Simulation summary

We ran RPBE on the (1 1 2) surface plane of Ga5Ta2Zn [P-4m2] and found that its DFT-RPBE adsorption energy Ead of molecularly adsorbed N2 is -0.67 eV.

We ran HSE06 with spin-orbit coupling where it matters, over all directions on Ba2O5Sc2 [Pbam] and found that its me* is 1.09 m_e.

We ran the study of a defect (r2SCAN, against HSE06's band edges) on Ne_{i} in ordered Ga1.75Al0.25O3 [P-1] and found that its E_f(defect) at EF = (EV + EC)/2 for the most favorable chemical potentials is 3.11 eV and its ΔEf of the interstitial (EF at mid-gap, μ of the pure element) is 3.11 eV.

When Cd3IrO6 [R-3] is calculated with DFT (r2SCAN), the ΔHf is -1.05 eV/atom.

We ran r2SCAN+rVV10 on Ni3S8 [R-3] and found that its net magnetization is 0.09 Bohr magnetons per atom.

When V_{O}^{0} in GaO3Sc [P63cm] is calculated with DFT (r2SCAN), the change in net spin moment caused by a single vacancy is 0.00 μ_B.

When the (0 1 0) surface plane of GaPt2Sr3 [Cmcm] is calculated with DFT (r2SCAN), the work function Φ is 2.18 eV.

When CuGeSbTe [R3m] is calculated with r2SCAN+rVV10, the cell volume per atom is 26.8 Å^3/atom.

We ran HSE06+D3 on SiTeY2 [R-3m] and found that its cell volume per atom is 26.0 Å^3/atom.

We ran hybrid DFT (HSE06) on Hf15O56RhY16 [R-3m] and found that its computed bandgap energy is 2.14 eV.

When the (10-12) surface plane of CoNbRu [P63/mmc] is calculated with DFT (r2SCAN), the work function Φ is 4.61 eV.

We ran r2SCAN+U on the (10-14) surface of pyrophanite (MnTiO3) [R-3] and found that its γ_surf is 0.98 J m-2.

When C2Er4O [R-3m] is calculated with r2SCAN+D4, the cell volume per atom is 17.6 Å^3/atom.

When Mg2NSc2 [P-3m1] is calculated with DFT (r2SCAN) (remark: the magnetic order is undecided), the max. atomic moment is 0.15 μ_B, the spontaneous magnetization is 0.11 T, the abs((N_↑ − N_↓)/(N_↑ + N_↓)) at EF is 18 % and the energy change from FM to the most stable non-FM ordering is 3 meV per magnetic atom.

We ran DFT (r2SCAN) on the (0 1 0) surface plane of Mg7N6Si [Ibam] and found that its γ_surf is 1.66 J m-2.

When AsSiV [P4/nmm] is calculated with DFT (r2SCAN), the calculated density is 5.98 g/cm³, the energy relative to competing phases is 16 meV atom⁻¹, the cohesive energy Ec is 4.53 eV/atom and the density of states at the Fermi level is 0.16 per eV per atom.

When HfN16Pa15 [Im-3m] is calculated with DFT (r2SCAN), the cell volume per atom is 14.9 Å^3/atom.

We ran r2SCAN+rVV10 on ScAu2In [Fm-3m] and found that its cell volume per atom is 18.8 Å^3/atom. When ScAu2In (Fm-3m) is measured, the volume is 18.73 Å³/atom (diffraction).

When the (0 1 0) surface plane of Dy2Ir2Sn [C2/c] is calculated with DFT (r2SCAN), the work function Φ is 3.65 eV.

We ran an optimally tuned hybrid with spin-orbit coupling on copper magnesium tin selenide (Cu2MgSnSe4) [I-4] and found that its computed bandgap energy is 0.94 eV.

We ran r2SCAN+rVV10 on ordered Sn0.75Ge0.25Te [Pm-3m] and found that its cell volume per atom is 30.4 Å^3/atom.

We ran hybrid DFT (HSE06) on lanthanum magnesium hexaaluminate (LaMgAl11O19) [P63mc] and found that its computed bandgap energy is 6.91 eV.

We ran DFT (r2SCAN) on the (0 0 1) surface plane of Si4Ta3 [I4/mmm] and found that its γ_surf is 1.59 J m-2.

When Ag5Ca2Zn5 [Pmmm] is calculated with r2SCAN+rVV10, the ΔHf is -0.21 eV/atom.

When Al2Cu9La3 [Immm] is calculated with DFT (r2SCAN), the cell volume per atom is 17.6 Å^3/atom.

When the (10-10) surface plane of RbTe2Y [P63/mmc] is calculated with the study of adsorption in HSE06 (starting from r2SCAN+rVV10's structures), the ΔE_ads(CO) at the HSE06 level is -0.47 eV.

We ran DFT (r2SCAN) on Gd2Ge2In [P4/mbm] and found that its computed bandgap energy is 0.00 eV.

We ran DFT (r2SCAN) on PaCr2B6 [Immm] and found that its net magnetization is 0.00 Bohr magnetons per atom.

We ran DFT (r2SCAN) on Sc3Si5 [P-62m] and found that its ΔHf is -0.63 eV/atom. As measured, Sc3Si5 (AlB2 type, P6/mmm) has a formation enthalpy of -569 kJ/mol (298 K).

We ran DFT (r2SCAN) on Ni3RuSc4 [P4/mmm] and found that its cell volume per atom is 15.8 Å^3/atom.

We ran DFT (r2SCAN) on dilute-limit Mn incorporation in pentaniobium trisilicide (Nb5Si3) [I4/mcm] and found that its E_sol(Mn) is -0.30 eV, its heat of solution of manganese at its solubility limit is 0.20 eV and its volume change per Mn solute atom is -4.8 Å3.

We ran r2SCAN+rVV10 on breithauptite (nickel antimonide) and found that its calculated density is 8.85 g/cm³, its cohesive energy Ec is 4.13 eV/atom and its density of states at the Fermi level is 0.417 per eV per atom. In experiments on it, the density is 8.75 g/cm³ (300 K).